Simulation summary

## LiTi17Ta3C14O10 [P-3m1]
r²SCAN results
calculated band gap: 0.00 eV

## Sr2SnGe3(PO4)6 [Cc]
r²SCANh results
calculated band gap: 5.81 eV

## bismuth niobate [C2/c]
HSE06 results
calculated band gap: 3.72 eV
measured: BiNbO4 (phase not stated): band gap = 3.5 eV

## TlDy4In3Se8 [P-6m2]
HSE06 results
remark: 4f levels left out
calculated band gap: 1.17 eV

## SnGe9 [P2/c]
HSE06 results
calculated band gap: 0.49 eV
measured: Ge0.9Sn0.1 (alloy, Fd-3m): smallest direct gap = 0.53 eV (film, 59 nm, 82 K, photovoltage spectroscopy)

## Cu2B2O3I2 [C2]
HSE06 results
calculated band gap: 3.16 eV

## Ga3AlSe6 [P2/m]
r²SCAN+rVV10 results
calculated band gap: 0.47 eV

## NaSr2InAs2Te [C2/m]
HSE06 results
calculated band gap: 1.05 eV

## Ti3B20O6N20 [P1]
r²SCAN results
calculated band gap: 0.90 eV

## Ba4ZrO6 [R-3c]
r²SCAN results
calculated band gap: 3.59 eV

## Cd2SiAs2Br2 [I-42d]
HSE06 results
calculated band gap: 1.45 eV

## HfGe2O6 [C2/c]
HSE06 results
calculated band gap: 5.99 eV

## CaMg2Te3 [P63/mmc]
DD-r²SCANH with spin-orbit coupling results
calculated band gap: 2.60 eV

## Cs2AgCrTe4 [Fddd]
HSE06 results
calculated band gap: 0.00 eV

## Mg4Se3S [Pm-3m]
G0W0 with spin-orbit coupling results
calculated band gap: 3.64 eV

## Ti2SnO5 [Pbam]
HSE06 results
calculated band gap: 1.87 eV